r2SCAN+SOC predicts that As2AuGe [C2/m, monoclinic] has a cell volume per atom of 20.1 Å3/atom.
DFT-PBEsol gives Ba6HfO8 [Fm-3m, cubic] a cell volume per atom of 20.2 Å3/atom.
DFT (r2SCAN) gives FNa3Te [Pm-3m, cubic] (+2.4% uniaxial strain parallel to [111]) a cell volume per atom of 20.6 Å3/atom.
PET-OMat-S (machine-learned potential) gives ThSi2-type Si2Y [I41/amd, tetragonal] (+1.5% (001) biaxial strain) a cell volume per atom of 19.4 Å3/atom. Measurements on unstrained Si2Y (P6/mmm) find a volume of 17.71 Å³/atom (diffraction).